DFT results

Formula & Symmetry & System & Functional & Remark & Calculated E$_{gap}$ [eV] & experiment \\
\hline
Zn4N & Pm-3m & - & DFT-PBEsol & - & 0.00 & - \\
Ti2Nb2CN & P3m1 & - & MS1 & - & 0.00 & - \\
monoclinic GeSi$_{13}$ & #8 & at 0.5 GPa & HSE06@PBE & - & 1.10 & - \\
B1 InP & - & - & HSE03 & - & 0.00 & InP (phase not stated): band gap 1.34 eV (ion-implanted) \\
tetradymite (Bi$_2$Te$_2$S) & #166 & - & LAK & - & 0.78 & band gap 0.22 eV (polycrystal, from the Seebeck coefficient against temperature) \\
GaBi5 & C2/c & at 6 GPa & rev-vdW-DF2 & - & 0.00 & - \\
rock-salt NbC & #225 & - & DFT (LDA) & - & 0.00 & band gap 0 eV (NaCl type, a metal, no gap) \\
HfTeHI & R3m & +2.25% shear strain between [1-100] and [0001] & HSE06+D3 & - & 2.03 & - \\
Al$_{2}$GaInCu$_{4}$S$_{8}$ & Amm2 & +1% uniaxial deformation along [100] & PBE0-1/3 & - & 3.31 & - \\
cubic Fe$_3$Si & #225 & spins alternating (110) planes & PBEsol+SOC & - & 0.00 & Fe3Si (Fm-3m): band gap 0 eV (metallic, no gap) \\
monoclinic C$_5$FeSe$_5$ & #15 & -1% biaxial strain in the (100) plane & DD-RSH-CAM & - & 2.69 & - \\
tetragonal AgHg$_2$AlS$_4$ & #121 & - & M06-SX & - & 1.80 & - \\
PtSn4-type IrSn$_4$ & - & +1% uniaxial strain along [001] & DFT-PBEsol & - & 0.00 & unstrained IrSn4 (I41/acd): band gap 0 eV (a metal, no gap) \\
cubic Ga$_4$As$_3$Bi & #215 & - & Hartree-Fock & - & 5.90 & - \\
orthorhombic EuNi & #63 & on the lattice of EuPd & PBEsol+SOC & - & 0.00 & - \\
B1 TlCl & - & +2% biaxial strain in the (110) plane & DD-r2SCANH & - & 3.65 & unstrained TlCl (cubic, Pm-3m): band gap 3.2 eV \\
orthorhombic V$_2$CrRh$_5$ & #38 & Amm2 order with 50% unlike pairs & r2SCAN+rVV10 & - & 0.00 & - \\
hexagonal-diamond Ge & #194 & +3% biaxial strain in the (11-20) plane & rSCAN & - & 0.00 & - \\
rhombohedral Ta$_3$Nb$_4$Co$_6$ & #166 & +1.5% biaxial strain in the (0001) plane & DFT-PBEsol & - & 0.00 & - \\
cubic Sc$_2$GeS$_4$ & #227 & - & PBE0 & - & 2.04 & - \\
orthorhombic Hf$_2$PdPtGe$_2$ & #26 & - & DFT-PBEsol & - & 0.00 & - \\
rhombohedral LaAuTe$_2$ & #166 & - & MS0 & - & 0.76 & - \\
monoclinic SbAs & #15 & - & HSE06+D3(BJ) & - & 0.00 & SbAs (R3m): band gap 0 eV (metallic, no gap) \\
tetragonal MnFe$_2$Ni & #123 & +1.6% biaxial strain in the (001) plane & DFT-HSE06 & - & 0.00 & - \\
monoclinic Rb$_2$BaCd$_2$Se$_4$ & #12 & - & WC & - & 1.18 & - \\
monoclinic TaZrW$_2$C$_4$ & #10 & - & HISS & - & 0.00 & - \\
orthorhombic Pd$_2$Pt$_6$In & #44 & +2.25% biaxial strain in the (100) plane, other dimensions held & DFT-PBEsol & - & 0.00 & - \\
monoclinic IrSbSe & #14 & - & DFT (LDA) & doubtful: the gap is so narrow that the bands may be crossed or inverted & 0.14 & - \\
monoclinic C$_2$H$_{12}$B$_2$N$_2$ & #14 & - & GW (G₀W₀@r2SCAN) & - & 9.21 & - \\
Pd6AlSb & P4/mmm & - & DFT-r2SCAN & - & 0.00 & - \\
KHfCl3 & P63/mmc & - & AM05 & - & 0.00 & - \\
cubic Xe & #229 & +3.6% shear strain between [001] and [110] & DFT (LDA) & - & 5.73 & unstrained Xe (Fm-3m): band gap 9.33 eV (limit of the j=3/2 exciton series) \\